{"formula": "BiGaSe3", "sg": "P21/m", "case": "(010) surface, 15.6 Å film", "xc": "PBEsol+D3(BJ)", "remark": "doubtful: the cells may differ in a second way, such as a distortion that only some of them made, so their differences needn't come from the stated change", "conduction band minimum below the vacuum level [eV]": 4.31}
{"formula": "cadmium monosulfide (CdS)", "sg": "P4_2/mnm", "case": "(001) surface plane, 10.4 Å film", "measured": "CdS (P63mc): electron affinity = 4.8 eV (single crystal, photoemission)", "xc": "PBEsol", "conduction band minimum below the vacuum level [eV]": 4.35}
{"formula": "VPt3S2Se6", "case": "Rh_Pt (site 3 of 3) in a sheet, 16.7% Rh", "xc": "r2SCAN+rVV10", "conduction band minimum below the vacuum level [eV]": 5.38}
{"formula": "In5GaSb6", "sg": "C2", "case": "(100) surface plane, 13.7 Å film", "xc": "TM", "conduction band minimum below the vacuum level [eV]": 3.98}
{"formula": "K2PdF3Br", "sg": "Amm2", "case": "(010) surface plane, 9.9 Å film", "xc": "PBEsol", "conduction band minimum below the vacuum level [eV]": 3.92}
{"formula": "Rb2TeBr4I2", "sg": "I4/m", "case": "(101) surface plane, 19.1 Å film", "xc": "r2SCAN+rVV10", "conduction band minimum below the vacuum level [eV]": 4.09}
{"formula": "Ga5NAs4", "sg": "Imm2", "case": "(100) surface plane, 7.7 Å film", "xc": "r2SCAN", "conduction band minimum below the vacuum level [eV]": 3.85}
{"formula": "In3Al2N2P3", "sg": "Imm2", "case": "(010) surface plane, 5.8 Å film", "xc": "r2SCAN+rVV10", "conduction band minimum below the vacuum level [eV]": 4.43}
{"formula": "silver gallate (AgGaO2)", "sg": "Pna2_1", "case": "(010) surface plane, 7.1 Å film", "xc": "r2SCAN+rVV10+SOC", "conduction band minimum below the vacuum level [eV]": 5.07}
{"formula": "CdZn2Se3", "sg": "P3m1", "case": "(11-20) surface plane, 4.1 Å film", "xc": "PBEsol", "conduction band minimum below the vacuum level [eV]": 3.61}
{"formula": "LaTl5Te4", "sg": "C2/m", "case": "(100) surface plane, 9.9 Å film", "xc": "TASK", "conduction band minimum below the vacuum level [eV]": 1.50}
{"formula": "scheelite-type scandium orthovanadate", "sg": "I4_1/a", "case": "(101) surface plane, 8.8 Å film", "xc": "HISS", "conduction band minimum below the vacuum level [eV]": 2.99}
{"formula": "ordered Cd0.8Hg0.2S0.8Se0.2", "sg": "Imm2", "case": "(010) surface plane, 4.2 Å film", "xc": "HISS", "conduction band minimum below the vacuum level [eV]": 3.55}
{"formula": "K2MnGeF6", "sg": "R-3", "case": "(10-10) surface plane, 7.0 Å film", "xc": "PBEsol", "conduction band minimum below the vacuum level [eV]": 1.74}
{"formula": "Sn2NiF6", "sg": "P-3", "case": "(10-10) surface plane, 5.1 Å film", "xc": "HSE03", "conduction band minimum below the vacuum level [eV]": 3.49}
{"formula": "AlGeO3", "sg": "P-31m", "case": "(10-10) surface, 16.8 Å film", "xc": "WC", "conduction band minimum below the vacuum level [eV]": 3.48}